We ran PBE on neutral interstitial Se in Li$_{2}$CSe$_{3}$ (space group P6$_{3}$/mcm) (36-atom cell) and found that its density of states within about 0.4 eV of the Fermi energy is 0.163 states/eV per atom. When tetragonal MgF$_{2}$ is calculated with LDA (VWN), the theoretical widest gap in the density of states around E$_{F}$ is 6.763 eV and the theoretical energy gap between occupied and unoccupied states is 6.763 eV. When MgF2 (P42/mnm) is measured, the band gap is 12.4 eV (reflectance).